Simulation summary

Calculations on NaBaAs [P63/mmc, No. 194] with optPBE-vdW yield a heat of formation of -0.83 eV/atom.

Calculations on Ge3SSe2 [C2/c, No. 15] with BEEF-vdW yield a heat of formation of -0.21 eV/atom.

Calculations on Ca3BSbO3 [P63/mmc] with r2SCAN yield a heat of formation of -2.60 eV/atom.

With PBEsol, we obtain for LiAg2Si [Fm-3m] an average DOS within approximately ±0.2 eV of the Fermi level of 0.237 states/eV per atom and a mean magnitude of the group velocity on the Fermi surface of 11.13 10⁵ m/s.

Calculations on monoclinic Cu2SiS3 [Cc, No. 9] ([010], [100] shear strain component = +3.6%) with PBEsol yield a lowest q = 0 optical phonon frequency ν_opt (minus sign if imaginary) of 68.64 1/cm.

With PBEsol, we obtain for Pb3SnO6 [R-3, No. 148] an ε(0) of 48.0.

Calculations on W3SnSe4Te4 [Pmm2, No. 25] (keeping the W3VSe4Te4 lattice) with r2SCAN yield an average DOS within approximately ±0.4 eV of the Fermi level of 0.366 states/eV per atom.

Calculations on MgRhZn [Amm2, No. 38] with PBEsol yield a cell volume per atom of 14.4 Å³ per atom.

Calculations on Nb3Sb [Pm-3n, No. 223] with r2SCAN+SOC yield a cell volume per atom of 18.4 Å³ per atom. In the lab, Nb3Sb (Pm-3n) shows a volume of 18.24 Å³/atom (diffraction).

Calculations on TaIrRhIn [I-4m2, No. 119] (keeping the ZrIrRhIn lattice) with rSCAN yield an average DOS within approximately ±0.2 eV of the Fermi level of 0.754 states/eV per atom and a mean magnitude of the group velocity on the Fermi surface of 2.432 10⁵ m/s.

With HSE06, we obtain for Ta4AlW5 [P4/mmm, No. 123] (+1% equibiaxial strain in (001)) a cell volume per atom of 16.7 Å³ per atom.

Calculations on MgHgS2 [Cm, No. 8] with HSE06 yield a cell volume per atom of 24.2 Å³ per atom.

With LDA, we obtain for Ca3BAsO3 [P63/mmc, No. 194] a heat of formation of -2.61 eV/atom.

With r2SCAN, we obtain for CuGaSe2 [P3m1, No. 156] a cell parameter a of 3.965 Å, a lattice parameter c of 6.497 Å, a theoretical density of 5.468 g/cm^3 and a mean nearest-neighbour distance of 2.377 Å. When CuGaSe2 (chalcopyrite, I-42d) is measured, the density is 5.56 g/cm³.

With B3LYP, we obtain for GaB3As3Bi [P3m1, No. 156] a cell volume per atom of 18.2 Å³ per atom.

Calculations on Na2TiCrS4 [P2/m, No. 10] (keeping the Na2TiCrSe4 lattice) with PBEsol yield a net magnetization of 0.50 μB/atom.